FeTe2O5Br (P21/c) by PBE0 -> volume 17.2 Å^3/atom; vs experiment: volume 16.67 Å³/atom (291 K, diffraction)
MnSO₄ (Cmcm) by r2SCAN0 -> calculated Eg^dir 7.66 eV
2H-GaS by PBE+D3 -> low-frequency dielectric constant 8.8; vs experiment: static permittivity 8.63 (average over crystal directions)
alpha-Mo₃Bi₂O₁₂ by r2SCAN+rVV10 -> a-axis lattice constant 7.678 angstrom, cell parameter along the b axis 11.364 angstrom, c lattice constant 11.843 angstrom, unit cell parameter beta 115.12 °
scheelite-type SrMoO4 (I41/a), on the r2SCAN structure by RPA -> formation energy -2.65 eV per atom; vs experiment: formation enthalpy -1544 kJ/mol
intermetallic Fe₂VSn (Fm3̄m) by PBE0 (remark: in its own antiferromagnetic order) -> magnetic moment 0.00 Bohr magnetons per atom
CsDyCdSe₃ (cesium dysprosium cadmium selenide) (Cmcm) by DFT (PBE) -> formation energy -1.38 eV per atom
Be3Al2Si6O18 (P6/mcc) by HSEsol -> formation energy -3.04 eV per atom; vs experiment: formation enthalpy -9007 kJ/mol (beryl, 298 K)
AgAsSe₂ (R3̄m) by DFT (PBE) -> formation energy -0.07 eV per atom; vs experiment: AgAsSe2 (phase not stated): formation enthalpy -54.4 kJ/mol (298 K, EMF)
wurtzite BeO (P6₃mc), based on the r2SCAN crystal structure by G₀W₀@r2SCAN -> calculated Eg^dir 11.20 eV; vs experiment: band gap 10.5 eV (wurtzite, approximate value)
BiPS₄ (Ibca), cell and ions relaxed in r2SCAN+rVV10 by DD-RSH-CAM with spin-orbit coupling -> calculated Eg^dir 2.16 eV
CuAl2-type NiZr₂ by r2SCAN+D3 -> speed of sound for longitudinal waves 4.52 km/s, transverse acoustic velocity 1.58 km/s, Debye temperature TD 195 K; vs experiment: longitudinal speed of sound 4.3 km/s (tetragonal CuAl2-type, 300 K, ultrasonic sound velocity), transverse speed of sound 1.801 km/s (tetragonal CuAl2-type, 300 K, ultrasonic sound velocity), Debye temperature 240 K (polycrystal, calorimetric, relaxation calorimetry)
RuO2 (P42/mnm) by PBE0 -> volume 10.4 Å^3/atom; vs experiment: volume 10.46 Å³/atom (diffraction)
hambergite (Be₂BO₄H) by r2SCAN+rVV10 -> a-axis lattice constant 4.420 angstrom, cell parameter along the b axis 9.687 angstrom, c lattice constant 12.059 angstrom; vs experiment: a = 4.434, b = 9.754, c = 12.231 Å (diffraction, on the paper's own axes)
KIO₄ (I4₁/a) by HSE06+D3 -> electronic part of the relative permittivity (εel) 2.56
EuKPSe₄ (P2₁/m) by r2SCANh -> volume 30.0 Å^3/atom; vs experiment: volume 29.30 Å³/atom (173 K, diffraction)